Computed values

With HISS, we obtain for BiIn2LiI6 (space group No. 146) a computed electronic band gap of 2.39 eV.
Calculations on GaAlN2 (space group No. 123) ((1,1) superlattice) with HSE06 hybrid DFT yield a computed electronic band gap of 2.54 eV.
With DFT (PBEsol), we obtain for AcSCl (space group F-43m) (-1% biaxial strain in the (111) plane) a computed electronic band gap of 3.60 eV.
Calculations on PdNi3Fe2 (space group No. 123) with DFT (PBEsol) yield a computed electronic band gap of 0.00 eV.
With PBEsol+SOC, we obtain for Sc2SiGe (space group Amm2) (+2.25% shear strain between [010] and [001]) a computed electronic band gap of 0.00 eV.
With r2SCAN meta-GGA, we obtain for GaIn2Na3O6 (space group No. 162) a computed electronic band gap of 2.87 eV.
Calculations on MoZrHf2C4 (space group No. 47) (fixed Ti2ZrMoC4 cell) with BEEF-vdW yield a computed electronic band gap of 0.00 eV.
In experiments on unstrained PtV3 (Pm-3n), the band gap is 0 eV (a metal, no gap). Calculations on Cr3Si-type PtV3 (+1.5% strain along the [110] axis, no transverse cell relaxation) with DFT (PBEsol) yield a computed electronic band gap of 0.00 eV.
With rVV10, we obtain for Sn3GeS2Se6 (space group No. 156) a computed electronic band gap of 0.00 eV.
Calculations on Ru2YGeSi (space group No. 107) (ε_biax = +1% in the (001) plane) with DFT (PBEsol) yield a computed electronic band gap of 0.00 eV.
Calculations on Ta2AsP (space group No. 44) with HSE06 hybrid DFT yield a computed electronic band gap of 0.00 eV.
Calculations on TiNbCoSi2 (space group I-4m2) (at 7.5 GPa) with PBEsol+DMFT yield a computed electronic band gap of 0.00 eV.
With r2SCAN0, we obtain for Al2GaScN4 (space group No. 156) a computed electronic band gap of 5.05 eV.
With PBE0+SOC, we obtain for Al3InSb4 (space group No. 8) a computed electronic band gap of 1.93 eV.
With HSE06 hybrid DFT, we obtain for AgIr7 (space group P4/mmm) a computed electronic band gap of 0.00 eV.
Calculations on AlCuPt (space group No. 44) with HSE06 hybrid DFT yield a computed electronic band gap of 0.00 eV.
Calculations on Si3GeTe4I4 (space group No. 1) with evGW0@r2SCAN yield a computed electronic band gap of 2.00 eV.
Calculations on InScYN3 (space group No. 107) with DSH yield a computed electronic band gap of 1.90 eV.
With HSE06 hybrid DFT, we obtain for Rb4ClBr3 (space group No. 221) a computed electronic band gap of 5.52 eV.
With HSE06 hybrid DFT, we obtain for BiAlO4 (space group No. 65) a computed electronic band gap of 1.38 eV.
In experiments on IrV3 (Pm-3n), the band gap is 0 eV (A15, a metal, no gap). With r2SCAN+SOC, we obtain for A15 IrV3 (space group No. 223) a computed electronic band gap of 0.00 eV.
With r2SCAN+SOC, we obtain for Al3Ga4Ba (space group No. 123) a computed electronic band gap of 0.00 eV.
Calculations on CuNiWTa (space group No. 47) with mBEEF yield a computed electronic band gap of 0.00 eV.
Calculations on AlB4N5 (space group No. 119) (+1% uniaxial deformation along [110]) with evGW0@r2SCAN yield a computed electronic band gap of 4.73 eV.
Calculations on MgZnSe2 (space group Pmn21) with B3PW91 yield a computed electronic band gap of 2.68 eV.
With TPSS, we obtain for Cd3ZnS4 (space group No. 215) a computed electronic band gap of 1.40 eV.
With r2SCAN50, we obtain for AsOF (space group No. 33) (+2% uniaxial deformation along [001]) a computed electronic band gap of 8.34 eV.
Calculations on thortveitite-type dicalcium diarsenate with HSE06 hybrid DFT yield a computed electronic band gap of 5.70 eV.
Measurements on LaAlO3 (R-3c) find a band gap of 5.6 eV (single crystal, optical measurement). With GW (G0W0 from HSE06), we obtain for cubic lanthanum aluminium oxide (space group No. 221) a computed electronic band gap of 5.31 eV.
Calculations on MoTa2ZrB4 (space group No. 25) with TPSS yield a computed electronic band gap of 0.00 eV.
Calculations on Al5In2P7 (space group No. 119) (fixed In2Al5As7 cell) with HISS+SOC yield a computed electronic band gap of 2.53 eV.
With HSE06 hybrid DFT, we obtain for Ti2CN4 (space group P-3m1) (on the lattice of Hf2CN4) a computed electronic band gap of 1.51 eV.